Simulation summary

crystal & symmetry & system & method & remark & result & observed \\
\hline
cubic Ag$_{2}$O & - & - & r2SCAN+D3(BJ) & - & stiffness matrix element C11 87.70 GPa; stiffness matrix element C12 87.67 GPa; stiffness matrix element C44 -2.39 GPa & - \\
monoclinic AuSO$_{3}$ & P2$_{1}$/m, no. 11 & - & PBEsol+U+D3 & - & computed lowest direct band-gap energy E$_{dir}$ 0.479 eV & - \\
monoclinic Al$_{2}$GaPAs$_{2}$ & Cm, no. 8 & ε$_{biax}$ = -0.75% in the (001) plane & DFT (PBEsol) & - & computed lowest direct band-gap energy E$_{dir}$ 1.467 eV & - \\
gamma-CuI & F$\bar{4}$3m, no. 216 & -2.25% equibiaxial strain in (111), other strain components zero & DFT (PBEsol) & without LO-TO splitting & highest optical phonon frequency at Γ 164 cm^-1 & unstrained CuI (zinc blende (gamma), F-43m): highest zone-centre phonon = 133.3 cm⁻¹ (single crystal, 10 K, first-order Raman scattering) \\